DFT results

[r2SCAN meta-GGA] Ca2Pd6B (space group Fm-3m): shear modulus of elasticity = 48 GPa, Young's modulus = 128 GPa
[r2SCAN+rVV10] LaBi2 (space group C2/m): shear modulus of elasticity = 26 GPa, Young's modulus = 68 GPa
[r2SCAN meta-GGA] Sr2Rh (space group I4/mcm): shear modulus of elasticity = 16 GPa, Young's modulus = 41 GPa
[r2SCAN+D4] Si3C2S2 (space group P-4m2): shear modulus of elasticity = 48 GPa, Young's modulus = 115 GPa
[r2SCAN meta-GGA] AgCuB2Se4 (space group I-4): shear modulus of elasticity = 35 GPa, Young's modulus = 92 GPa
[r2SCAN meta-GGA] CaSc7O4 (space group R3m): shear modulus of elasticity = 40 GPa, Young's modulus = 107 GPa
[r2SCAN meta-GGA] Co4Rh2O9 (space group P-3c1): shear modulus of elasticity = 143 GPa, Young's modulus = 364 GPa
[r2SCAN+U] W3Si2O13 (space group P-1): shear modulus of elasticity = 44 GPa, Young's modulus = 99 GPa
[r2SCAN meta-GGA] lithium aluminide (LiAl) (space group Pmma): shear modulus of elasticity = 41 GPa, Young's modulus = 92 GPa
[r2SCAN meta-GGA] Al2Si2O7 (space group Fdd2): shear modulus of elasticity = 88 GPa, Young's modulus = 225 GPa
[r2SCAN meta-GGA] LuBi3O6 (space group R3): shear modulus of elasticity = 19 GPa, Young's modulus = 53 GPa
[r2SCAN meta-GGA] chalcopyrite silver aluminum diselenide (space group I-42d): shear modulus of elasticity = 18 GPa, Young's modulus = 48 GPa
[r2SCAN meta-GGA] η-Ti3Cu3O: shear modulus of elasticity = 83 GPa, Young's modulus = 215 GPa
[r2SCAN meta-GGA] V3NiB5 (space group Cmcm): shear modulus of elasticity = 221 GPa, Young's modulus = 529 GPa
[r2SCAN meta-GGA] Sr2AgInAs2H2 (space group P-4m2): shear modulus of elasticity = 26 GPa, Young's modulus = 65 GPa
[r2SCAN meta-GGA] YbYHf2Si8C3N11 (space group P1): shear modulus of elasticity = 130 GPa, Young's modulus = 320 GPa
[r2SCAN meta-GGA] AlB2-type thorium disilicide: shear modulus of elasticity = 51 GPa, Young's modulus = 133 GPa
[r2SCAN meta-GGA] LaBeB3O7 (space group Pc): shear modulus of elasticity = 125 GPa, Young's modulus = 304 GPa
[r2SCAN meta-GGA] Ta3Ge (space group I-4): shear modulus of elasticity = 77 GPa, Young's modulus = 207 GPa
[r2SCAN+rVV10] CsInO2 (space group Pna2_1): shear modulus of elasticity = 17.1 GPa, Young's modulus = 45.9 GPa
[r2SCAN meta-GGA] ScGa2RhO6 (space group P21/m): shear modulus of elasticity = 70 GPa, Young's modulus = 186 GPa
[r2SCAN+rVV10] ZnSb2 (space group I4122): shear modulus of elasticity = 22 GPa, Young's modulus = 56 GPa
[r2SCAN+rVV10] V2WO8 (space group Pmmn): shear modulus of elasticity = 56 GPa, Young's modulus = 144 GPa
[r2SCAN meta-GGA] PtTiO4 (space group P2_1/m): shear modulus of elasticity = 62 GPa, Young's modulus = 161 GPa
[r2SCAN+rVV10] Ba2CdTaO6 (space group Fm-3m): shear modulus of elasticity = 62 GPa, Young's modulus = 162 GPa
[r2SCAN meta-GGA] rocksalt radium selenide (space group Fm-3m): shear modulus of elasticity = 20 GPa, Young's modulus = 51 GPa
[r2SCAN+rVV10] Se8S (space group C2): shear modulus of elasticity = 11 GPa, Young's modulus = 27 GPa
[r2SCAN meta-GGA] RuOsIr4Zn2Ga4Ge4 (space group Pnn2): shear modulus of elasticity = 86 GPa, Young's modulus = 222 GPa
[r2SCAN meta-GGA] monoclinic HfO2 (space group P21/c): shear modulus of elasticity = 103 GPa, Young's modulus = 265 GPa; vs experimental value: shear modulus = 109.2 GPa (powder, sonic resonance at room temperature), Young's modulus = 240 GPa (monoclinic, 298 K)
[r2SCAN+D4] Pt2Te3 (space group P63/mmc): shear modulus of elasticity = 27 GPa, Young's modulus = 71 GPa
[r2SCAN meta-GGA] Rb5AlO4 (space group P2_1/c): shear modulus of elasticity = 9 GPa, Young's modulus = 25 GPa
[r2SCAN meta-GGA] Ag2CdGeS4 (space group Pna2_1): shear modulus of elasticity = 16 GPa, Young's modulus = 43 GPa